First-principles data

Compound; Symmetry; Case; Method; Remark; Highest Γ-point phonon frequency [cm-1]; observed
rock-salt RbF; Fm-3m; -3% biaxial strain in the (110) plane, other dimensions held; DFT (PBE); without LO-TO splitting; 170; unstrained RbF (Fm-3m): highest zone-centre phonon 156 cm⁻¹ (far-infrared reflection)
K4PCl; No. 166; -; DFT (PBEsol); without LO-TO splitting; 221; -